Calculated properties

* ordered Sn0.2Ge0.8 in R3m, under uniaxial strain of +1.6% in the [0001] direction: MS1 density of electronic states g(E) within roughly 0.2 eV on either side of the Fermi level 0.044 states/eV per atom
* SrCo3Ga2 in P6/mmm: r2SCAN+SOC density of electronic states g(E) within roughly 0.2 eV on either side of the Fermi level 0.501 states/eV per atom, largest single-site spin moment (m_max) 1.250 μ_B, magnitude of the largest atomic orbital magnetic moment 0.073 μ_B
* Zr3Mo2 in R-3m, cell parameters taken from Ti3Mo2: r2SCAN+SOC density of electronic states g(E) within roughly 0.2 eV on either side of the Fermi level 0.992 states/eV per atom
* Mg5Zn in R32: r2SCAN density of electronic states g(E) within roughly 0.2 eV on either side of the Fermi level 0.300 states/eV per atom, orientationally averaged unscreened plasma frequency 6.480 eV, ωp (basal plane) 6.157 eV, ħω_p,c 7.082 eV, orientation-averaged ρλ product 12.63 10⁻¹⁶ Ω m², basal-plane ρλ 13.72 10⁻¹⁶ Ω m²
* MgHfAg4 in Cmmm, at 6 GPa: WC density of electronic states g(E) within roughly 0.2 eV on either side of the Fermi level 0.392 states/eV per atom
* FeRh3Al2 in P4/mmm, ε = +3% along [100], all other strain components zero: r2SCAN density of electronic states g(E) within roughly 0.2 eV on either side of the Fermi level 0.392 states/eV per atom, spin polarization near the Fermi level -42.87 %, largest single-site spin moment (m_max) 3.474 μ_B, strain energy per atom 11.11 meV atom⁻¹, uniaxial stress (tension positive) 8.166 GPa
* HfB in Cmcm, on the lattice of NbB: MS-B86bl density of electronic states g(E) within roughly 0.2 eV on either side of the Fermi level 0.571 states/eV per atom, mean Fermi speed 4.272 10⁵ m/s
* TaNiCu2 in P4/mmm: PBEsol density of electronic states g(E) within roughly 0.2 eV on either side of the Fermi level 0.680 states/eV per atom, mean Fermi speed 3.227 10⁵ m/s, orientationally averaged unscreened plasma frequency 4.880 eV, ωp (basal plane) 5.318 eV, ħω_p,c 3.857 eV, orientation-averaged ρλ product 9.412 10⁻¹⁶ Ω m²
* MgTiGa2 in P4/mmm: HSE03 density of electronic states g(E) within roughly 0.2 eV on either side of the Fermi level 0.303 states/eV per atom, mean Fermi speed 6.367 10⁵ m/s
* WCu3 in Pm-3m: r2SCAN+SOC density of electronic states g(E) within roughly 0.2 eV on either side of the Fermi level 1.209 states/eV per atom, largest single-site spin moment (m_max) 0.755 μ_B, magnitude of the largest atomic orbital magnetic moment 0.028 μ_B
* Ca2Ru in Fm-3m: PBEsol density of electronic states g(E) within roughly 0.2 eV on either side of the Fermi level 0.923 states/eV per atom, mean Fermi speed 1.525 10⁵ m/s, isotropic shear modulus μ (Hill approximation) 17.50 GPa, aggregate Young's modulus Y (VRH) 46.12 GPa, c11 90.43 GPa, c12 18.01 GPa
* PtAl in P3m1: PBEsol density of electronic states g(E) within roughly 0.2 eV on either side of the Fermi level 0.383 states/eV per atom, orientationally averaged unscreened plasma frequency 4.719 eV, ωp (basal plane) 4.911 eV, ħω_p,c 4.311 eV, orientation-averaged ρλ product 14.27 10⁻¹⁶ Ω m², basal-plane ρλ 12.76 10⁻¹⁶ Ω m²
* La2PdSi3 in Pmm2, (001) plane strained biaxially by +3%: TASK density of electronic states g(E) within roughly 0.2 eV on either side of the Fermi level 0.310 states/eV per atom
* AgSc2In in P4/mmm: r2SCAN density of electronic states g(E) within roughly 0.2 eV on either side of the Fermi level 0.852 states/eV per atom
* Sb3Se2 in R-3m: WC density of electronic states g(E) within roughly 0.2 eV on either side of the Fermi level 0.604 states/eV per atom
* HfTaTi2N2 in Pm: r2SCAN density of electronic states g(E) within roughly 0.2 eV on either side of the Fermi level 0.432 states/eV per atom, orientationally averaged unscreened plasma frequency 3.251 eV, orientation-averaged ρλ product 17.54 10⁻¹⁶ Ω m²
* PtAl3 in P-3m1, on the lattice of CuAl3: optB88-vdW density of electronic states g(E) within roughly 0.2 eV on either side of the Fermi level 0.375 states/eV per atom, mean Fermi speed 7.899 10⁵ m/s
* NbO in R-3m: WC density of electronic states g(E) within roughly 0.2 eV on either side of the Fermi level 0.463 states/eV per atom, mean Fermi speed 7.266 10⁵ m/s
* IrPt2Ag in Pmmm, cell parameters taken from IrPt2Cu: LDA density of electronic states g(E) within roughly 0.2 eV on either side of the Fermi level 1.115 states/eV per atom, mean Fermi speed 2.843 10⁵ m/s
* TiPS in P4/nmm: SCAN density of electronic states g(E) within roughly 0.2 eV on either side of the Fermi level 0.457 states/eV per atom
* AuAg4 in I4/m, at 10 GPa: r2SCAN+SOC density of electronic states g(E) within roughly 0.2 eV on either side of the Fermi level 0.241 states/eV per atom
* rock-salt TaC in Fm-3m, +2.25% shear strain between [001] and [110]: SCAN density of electronic states g(E) within roughly 0.2 eV on either side of the Fermi level 0.299 states/eV per atom, mean Fermi speed 9.917 10⁵ m/s, orientationally averaged unscreened plasma frequency 8.520 eV, orientation-averaged ρλ product 6.904 10⁻¹⁶ Ω m², strain energy per atom 3.459 meV atom⁻¹, τ_shear 4.489 GPa [measured: unstrained TaC (Fm-3m): plasma energy 7.9 eV (fit to optical phase data)]
* La2CoGe in R3m: r2SCAN+rVV10 density of electronic states g(E) within roughly 0.2 eV on either side of the Fermi level 0.970 states/eV per atom, mean Fermi speed 2.192 10⁵ m/s
* Ti3Mo2Pd in P4/mmm: PBEsol density of electronic states g(E) within roughly 0.2 eV on either side of the Fermi level 1.021 states/eV per atom, orientationally averaged unscreened plasma frequency 4.726 eV, ωp (basal plane) 5.114 eV, ħω_p,c 3.837 eV, orientation-averaged ρλ product 8.733 10⁻¹⁶ Ω m², basal-plane ρλ 7.467 10⁻¹⁶ Ω m²